Simulation summary

Ga$_5$InN$_4$As$_2$ [P3m1]
functional: PET-MAD-S 1.6 (machine-learned potential)
elastic constant C44: 1.13 GPa
Poisson's ratio (Hill average): 0.403

Ba$_4$Co$_2$Cr$_2$O$_9$ [Fmm2]
functional: PBE+U
energy of formation: -2.42 eV/atom

10H-ZnS [P63mc], -1.2% uniaxial strain along [0001]
functional: GGA-PBE
volume: 20.0 Å³/atom
measured: unstrained ZnS (10-layer polytype, P63mc): volume 19.76 Å³/atom (diffraction)

Na6ZnSn2 [C2/m], +2.4% biaxial strain in the (010) plane
functional: GGA-PBEsol
calculated band gap: 0.00 eV

ScAl3O6 [Cm]
functional: GGA-PBEsol
static permittivity: 10.7

rocksalt CsCl, uniaxial [110] strain of -1%
functional: GGA-PBEsol
density: 3.430 g/cm³
mean distance to the nearest neighbour: 3.439 Å
shortest distance from Cs to its first shell of neighbours: 3.439 Å
longest distance from Cs to its first shell of neighbours: 3.447 Å
mean transverse strain: 0.366 %
measured: unstrained CsCl (halite type, Fm-3m): density 3.23 g/cm³ (high-temperature phase)

LaLuAl$_2$O$_6$ [I-42m]
functional: HSEsol
calculated band gap: 5.31 eV

ordered W$_{0.5}$Mo$_{0.5}$Se$_2$ [P-6m2]
functional: optB88-vdW
volume: 21.4 Å³/atom